DFT results

When trigonal BaPbTi2O6 (P3m1) is calculated with r2SCANh, the net magnetic moment is 0.0 μB per atom.
We ran HSE06 on monoclinic Cs2HgSnSe2S2 (C2/c) and found that its calculated band gap is 1.8 eV.
When B2O3 (amorphous) is measured, the optical gap is 7.2 eV (UV absorption edge). We ran HSE06 on B2O3 (Cmcm) and found that its calculated band gap is 7.3 eV.
When orthorhombic arsenic trisulfide (Pmn21) is calculated with r2SCAN+rVV10, the net magnetic moment is 0.0 μB per atom.
When orthorhombic ammoniated mercury (Pmma) is calculated with rev-vdW-DF2, the volume is 15 Å³ per atom.
We ran HSE06 on triclinic (BF3)(SOClF)(CF4)2 (P1) and found that its calculated band gap is 6.0 eV.
When triclinic Cu3CdFeGaTa2O12 (P-1) is calculated with r2SCAN+U, the bulk modulus is 217 GPa.
We ran r2SCAN+rVV10 on a (01-14) slab of trigonal TiNb2 (P-3m1) and found that its surface energy is 2.3 J/m².
When a (10-1) slab of monoclinic Ag3Cu8AuO6 (C2/m) is calculated with r2SCAN+U (remark: may be polar), the surface energy is 0.6 J/m².
We ran HSE06 on monoclinic germanium ditelluride (P21/c) and found that its calculated least direct gap is 1.33 eV.
We ran r²SCAN on a (10-10) slab of trigonal ZnAl5As6 (P31m) and found that its work function is 5.7 eV.
We ran r²SCAN on monoclinic CH2O2F2 (C2/c) and found that its density is 2.03 g/cm³, its energy above competing phases is 118 meV/atom and its cohesive energy is 4.23 eV/atom.
We ran r²SCAN on rhombohedral Sc3B4O (R-3m) and found that its shear modulus is 183 GPa and its Young's modulus is 418 GPa.
When trigonal BaGaBi (P3m1) is calculated with r²SCAN, the net magnetic moment is 0.0 μB per atom.
When SrTiN2 (P4/nmm) is measured, the band gap is 1.63 eV (polycrystal, optical absorption edge). We ran HSE06 on SrTiN2 (P4/nmm) and found that its calculated least direct gap is 1.99 eV, its density is 4.72 g/cm³ and its energy above competing phases is -147 meV/atom.
When orthorhombic Sr2VO4 (Pna21) is calculated with r2SCAN+U, the density is 4.67 g/cm³ and the energy above competing phases is 8 meV/atom.
We ran HSE06 on orthorhombic AlNOF4 (Pmmn) and found that its calculated least direct gap is 4.56 eV.
We ran r²SCAN on the (10-10) surface of W5ReC6 (P-62m) and found that its surface energy is 4.0 J/m².
When Sr4CrTiV2O12 (Cmmm) is calculated with r2SCAN+U, the lead of parallel spins over the best other order is -40 meV per magnetic atom.
We ran r²SCAN on monoclinic LiSbO2 (C2/c) and found that its formation energy is -1.7 eV per atom.
We ran Boltzmann equation in PET-MAD, on a structure that the potential relaxed and DFT didn't on rhombohedral TiWRu4BeSi (R3m) (temperature: 300) and found that its share of the lattice thermal conductivity that is tunnelling between modes at 300 K by the Boltzmann equation in a learned potential is 1.19 %, its share of the heat-carrying phonons' scattering that is by four-phonon collisions at 300 K by the Boltzmann equation in a learned potential is 2.7 %, its free path beyond which half of the heat is carried at 300 K by the Boltzmann equation in a learned potential is 39.8 nm, its lattice thermal conductivity along a at 300 K by the Boltzmann equation in a learned potential is 12.86 W/(m K), its lattice thermal conductivity along b at 300 K by the Boltzmann equation in a learned potential is 12.86 W/(m K) and its lattice thermal conductivity along c at 300 K by the Boltzmann equation in a learned potential is 9.84 W/(m K).
When AlCr(BO3)2 (R-3) is calculated with HSE06, the calculated band gap is 5.0 eV.
When Ge2Si3As (R-3m) (temperature: 300) is calculated with r2SCAN+D4, the mean lattice thermal conductivity with one isotope of each element at 300 K by the Boltzmann equation in r2SCAN is 33.80 W/(m K), the share of the heat-carrying phonons' scattering that is by four-phonon collisions at 300 K by the Boltzmann equation in r2SCAN is 7.0 % and the free path beyond which half of the heat is carried at 300 K by the Boltzmann equation in r2SCAN is 110.3 nm.
When Ni3Ga2Ge (P6/mmm) is calculated with r²SCAN, the net magnetic moment is 0.0 μB per atom.
When triclinic V6Si2O13 (P-1) (temperature: 300) is calculated with Boltzmann equation in r2SCAN+U, the mean width of the phonons, as a share of their frequency, in r2SCAN+U at 300 K is 0.9 % and the share of the lattice thermal conductivity that is tunnelling between modes at 300 K by the Boltzmann equation in r2SCAN+U is 2.36 %.
When MgMn2F6 (R3) is calculated with r2SCAN+U, the calculated least direct gap is 4.28 eV.
When tetragonal Sc2NbVIr4Sb4 (I-4) is calculated with r²SCAN, the volume is 20 Å³ per atom.
We ran r2SCAN+rVV10 on a (100) slab of monoclinic Ag2CdSiTe2Se2 (C2) (remark: may be polar) and found that its surface energy is 0.8 J/m².
When a (114) slab of tetragonal SrMg2Si2 (I4/mmm) is calculated with r²SCAN, the work function is 3.5 eV.
We ran r2SCAN+U on Nb2Mo2O11 (Cmm2) and found that its calculated band gap is 0.0 eV.
We ran HSE06 on In4Te2S (Pnnm) and found that its calculated least direct gap is 0.33 eV.
We ran r²SCAN on trigonal Na2YS2 (P-3m1) and found that its net magnetic moment is 0.0 μB per atom.